r²SCAN gives Ru3Ir in P-6m2 a DOS near E_F (about ±0.2 eV) of 0.738 states/eV per atom, a mean Fermi velocity ⟨v_F⟩ of 6.256 10⁵ m/s, a free-carrier plasma energy averaged over all directions of 8.049 eV, a Drude ħω_p (ab-plane component) of 8.418 eV, an ω_p ∥ c of 7.253 eV and a (ρλ)_avg over directions of 5.312 10⁻¹⁶ Ω m².

HISS gives Lu2MnCo2 in Immm (remark: doubtful) an atomic volume of 21 Å^3/atom.

WC predicts that TiZrIn in #194 has a DOS near E_F (about ±0.2 eV) of 1.174 states/eV per atom.

r²SCAN gives Pb₃CdSSe₃ in #160 a theoretical band gap of 0.8 eV.

vdW-DF2 predicts that scheelite-type scandium vanadate (biaxial ε_∥ = +0.75%, (001) plane) has a theoretical smallest direct gap of 2.169 eV. As measured, unstrained ScVO4 (I41/amd) has an optical gap of 3.49 eV (77 K, lowest band of the luminescence excitation spectrum).

HISS gives Cd₃STe₂ in #164 a theoretical band gap of 0.0 eV.

GGA-PBEsol gives Rb₂LiIrBr₆ in #164 (biaxial ε_∥ = -2.4%, (11-20) plane) (remark: without LO-TO splitting) a highest phonon wavenumber at q = 0 (without LO–TO splitting) of 293 cm-1.

r²SCAN gives Sr₂Ca₂IBr₇ in #8 a hole eff. mass (directional harmonic avg.) of 1.227 mₑ.